DFT results

We ran DFT (r2SCAN) on L21 Co2FeGa (remark: without LO-TO splitting) and found that its highest optical phonon frequency at Γ is 267 cm^-1. When Ba2InO3F in #129 is calculated with DFT (r2SCAN) (remark: without LO-TO splitting), the highest optical phonon frequency at Γ is 583 cm^-1. When In2S3 in R-3 is calculated with DFT (r2SCAN) (remark: without LO-TO splitting), the highest optical phonon frequency at Γ is 334 cm^-1. Measurements on In2S3 (beta, I41/amd) find a highest zone-centre phonon of 368 cm⁻¹ (300 K, Raman). When Se2Cl2 in #14 is calculated with r2SCAN+rVV10 (remark: without LO-TO splitting), the highest optical phonon frequency at Γ is 336 cm^-1. When columbite-type MgV2O6 in Pbcn is calculated with DFT (r2SCAN) (remark: without LO-TO splitting), the highest optical phonon frequency at Γ is 957 cm^-1. As measured, MgV2O6 (C2/m) has a highest zone-centre phonon of 925 cm⁻¹ (powder, Raman). We ran DFT (r2SCAN) on alpha-GdB3O6 (remark: without LO-TO splitting) and found that its highest optical phonon frequency at Γ is 1440 cm^-1. We ran DFT (r2SCAN) on YMn8Fe4 in #8 (remark: without LO-TO splitting) and found that its highest optical phonon frequency at Γ is 306 cm^-1. We ran DFT (r2SCAN) on La2MnTiS6 in #14 (remark: without LO-TO splitting) and found that its highest optical phonon frequency at Γ is 347 cm^-1.